Mg2FePtO6 [R3] | r2SCAN+U | atomic volume: 10.5 Å3/atom
Ta<sub>2</sub>AlC MAX phase [P6<sub>3</sub>/mmc], Al 2p core level, reference: aluminium, in space group 225 | DFT (r2SCAN) | binding energy below the Fermi energy: 72.39 eV | binding energy shift ΔE<sub>B</sub>: -0.31 eV | initial-state component of the XPS chemical shift: -0.61 eV | screening contribution to the core-level shift: 0.30 eV
SnTa<sub>3</sub>S<sub>6</sub> [P6<sub>3</sub>/mcm] | PBEsol with spin–orbit coupling | plasma frequency ω<sub>p</sub>: 2.3 eV | rms Fermi velocity: 0.41 ×10⁶ m/s | D(E<sub>F</sub>) including both spins: 0.26 per eV per atom | λ: 0.27 | λ<sub>tr</sub>: 0.27 | energy below which phonons contribute 50% of the transport coupling constant λ<sub>tr</sub>: 16 meV
Ba<sub>2</sub>AgCuSe<sub>2</sub>F<sub>2</sub> [P-4m2] | hybrid DFT (HSE06) | ε<sub>inf</sub>: 4.95 | index of refraction (n): 2.22 | Δn: 0.298 | normal-incidence reflectivity from ε<sub>∞</sub>: 0.144 | electronic polarizability α<sub>e</sub>: 23.4 Å³ per formula unit
SrCuF<sub>4</sub> [I4/mcm] | PBEsol+U | strongest infrared line wavenumber: 456 cm-1 | intensity of the strongest infrared line: 320 km/mol | total IR intensity: 1229 km/mol | ω<sub>LO</sub>,max: 543 cm-1
eitelite Na<sub>2</sub>Mg(CO<sub>3</sub>)<sub>2</sub> | DFT (r2SCAN) | upper limit of the phonon spectrum: 1592 cm-1 | highest LO phonon frequency at Γ: 1592 cm-1 | average phonon frequency: 528 cm-1 | Debye temperature from the mean phonon frequency: 1013 K | width of the largest phonon bandgap: 301 cm-1 | E<sub>ZPE</sub>: 98.2 meV/atom
Cr(SeO3)F [P-1], at 600 K | r2SCAN+U | phonon frequency below which 50% of the heat is carried for a grain size of 100 nm: 80 cm-1 | phonon frequency below which 90% of the heat is carried for a grain size of 100 nm: 316 cm-1
SrSiF [R-3m], T/K = 300 | DFT (r2SCAN) | lattice contribution to the thermal conductivity along a within one grain of size 100 nm: 6.2 W/(m·K) | b-axis lattice thermal conductivity of a single 100 nm grain: 6.2 W/(m·K) | c-axis lattice thermal conductivity of a single 100 nm grain: 2.7 W/(m·K)
Ca3GaAs3 [Pnma], at 600 K | DFT (r2SCAN) | a-axis lattice thermal conductivity: 0.90 W/(m·K) | lattice thermal conductivity along the b axis: 1.6 W/(m·K) | κ<sub>lat</sub> (c axis): 0.77 W/(m·K)
Ca<sub>4</sub>AsPO [I4mm], p-type carriers | r2SCAN with spin–orbit coupling | thermopower at 300 K for a doping level of 1e+18 cm⁻³: 512 μV/K | thermopower at 300 K for a doping level of 1e+19 cm⁻³: 316 μV/K | thermopower at 300 K for a doping level of 1e+20 cm⁻³: 144 μV/K | thermopower at 300 K for a doping level of 1e+21 cm⁻³: 56 μV/K
MgZnSe2 [Pmc21], at 300 K | r2SCAN+rVV10 | median MFP of heat-carrying phonons: 100 nm | median group velocity of heat-carrying phonons: 2.0 km/s | median phonon lifetime (heat-carrying modes): 48 ps
Na<sub>4</sub>B<sub>2</sub>O<sub>5</sub> [C2/c] | DFT (r2SCAN) | formation energy from the elements: -2.26 eV per atom
Cu2GaAlSe4 [I-4] | r2SCAN with spin–orbit coupling (remark: The undoped crystal's own electrons and holes change the coefficient by 10 μV/K or more up to 10¹⁸ per cm³ at 900 K, and the second set's often at heavier doping and lower temperature too. Those values hang on the gap, and on giving electrons and holes the same relaxation time. r2SCAN usually makes a gap too narrow. HSE06 gives these bands a gap of 1.73 eV) | undoped electrical conductivity over relaxation time at 600 K: 0.00035 ×10¹⁸ per Ω m s | undoped electrical conductivity over relaxation time at 900 K: 0.017 ×10¹⁸ per Ω m s
Sr<sub>4</sub>O(SeO<sub>3</sub>)Se<sub>2</sub> [Pm] | DFT (r2SCAN) | highest longitudinal piezoelectric constant e: 0.45 C m⁻² | maximum longitudinal piezoelectric strain coefficient: 23.5 pC/N | highest piezoelectric d constant for shear deformation: 35.6 pC/N | hydrostatic charge coefficient d<sub>h</sub> (absolute value): 2.5 pC/N | maximum longitudinal piezoelectric voltage coefficient g<sub>33</sub>*: 170 mV m/N | max. thickness-mode k²: 2.7 %
HfS<sub>2</sub> (hafnium(IV) sulfide) [R-3m] | r2SCAN+rVV10 | theoretical VBM–CBM gap: 1.26 eV [measured: HfS2 (P-3m1): band gap 2.06 eV (20 K, transmittance and thermoreflectance)]
PtSiS [Pca2<sub>1</sub>], T/K = 300 | DFT (r2SCAN) | median MFP of heat-carrying phonons: 200 nm | median group velocity of heat-carrying phonons: 2.8 km/s | median phonon lifetime (heat-carrying modes): 68 ps
MgTiNi2Sb2 [I-42d] | HSE06 with spin–orbit coupling | undoped a-axis Seebeck coefficient at 300 K: -101 μV/K | undoped a-axis Seebeck coefficient at 600 K: -47 μV/K | undoped a-axis Seebeck coefficient at 900 K: -3 μV/K | undoped thermopower at 300 K with ∇T along c: 798 μV/K | undoped thermopower at 600 K with ∇T along c: 353 μV/K | undoped thermopower at 900 K with ∇T along c: 241 μV/K
NaBaIrH6 [F-43m] | DFT (r2SCAN) (remark: signs depend on the cell's orientation) | r<sub>41</sub>^el: 2.03 pm/V
MgCd<sub>2</sub>O<sub>3</sub> [P-3m1] | DFT (r2SCAN) | one-dimensional rms displacement of Mg atoms at 298 K: 0.077 Å | one-dimensional rms displacement of Cd atoms at 298 K: 0.072 Å | one-dimensional rms displacement of O atoms at 298 K: 0.080 Å
SrZrSi<sub>2</sub>O<sub>7</sub> [C2] | DFT (r2SCAN) | average on-site harmonic force constant for strontium: 150 N/m | average on-site harmonic force constant for zirconium: 378 N/m | average on-site harmonic force constant for silicon: 712 N/m | average on-site harmonic force constant for oxygen: 300 N/m
SrLaScO<sub>4</sub> [Cmc2<sub>1</sub>], p-type carriers | r2SCAN with spin–orbit coupling | maximum PF/τ at 300 K with a Seebeck coefficient of at least 100 μV/K in magnitude: 9.6 ×10¹⁰ W/(m K² s)
BaSr3Ge2 [Pmc21] | r2SCAN with spin–orbit coupling (remark: The undoped crystal's own electrons and holes change the coefficient by 10 μV/K or more up to 10¹⁸ per cm³ at 600 K and up to 10¹⁹ at 900 K, and the second set's often at heavier doping and lower temperature too. Those values, of which some even have their sign reversed, hang on the gap, and on giving electrons and holes the same relaxation time. r2SCAN usually makes a gap too narrow. HSE06 gives these bands a gap of 0.54 eV) | intrinsic σ/τ along the a axis at 300 K: 0.0024 ×10¹⁸ per Ω m s | intrinsic σ/τ along the a axis at 600 K: 0.22 ×10¹⁸ per Ω m s | intrinsic σ/τ along the a axis at 900 K: 1.2 ×10¹⁸ per Ω m s | ratio of b-axis electrical conductivity to relaxation time at 300 K without doping: 0.00035 ×10¹⁸ per Ω m s | ratio of b-axis electrical conductivity to relaxation time at 600 K without doping: 0.037 ×10¹⁸ per Ω m s | ratio of b-axis electrical conductivity to relaxation time at 900 K without doping: 0.25 ×10¹⁸ per Ω m s
SmCrS<sub>3</sub> [Pnma], T/K = 600 | DFT (r2SCAN) | phonon frequency below which 50% of the heat is carried: 61 cm-1 | phonon frequency below which 90% of the heat is carried: 193 cm-1
FeTiO3 [P1] | r2SCAN+U and HSE06 (remark: signs depend on the cell's orientation) | piezoelectric stress coefficient e<sub>31</sub>: -0.05 C m⁻² | piezoelectric stress coefficient e<sub>32</sub>: 0.06 C m⁻² | piezoelectric stress coefficient e<sub>33</sub>: -0.05 C m⁻² | piezoelectric stress coefficient e<sub>34</sub>: 0.12 C m⁻² | piezoelectric stress coefficient e<sub>35</sub>: 0.17 C m⁻² | piezoelectric stress coefficient e<sub>36</sub>: 0.10 C m⁻²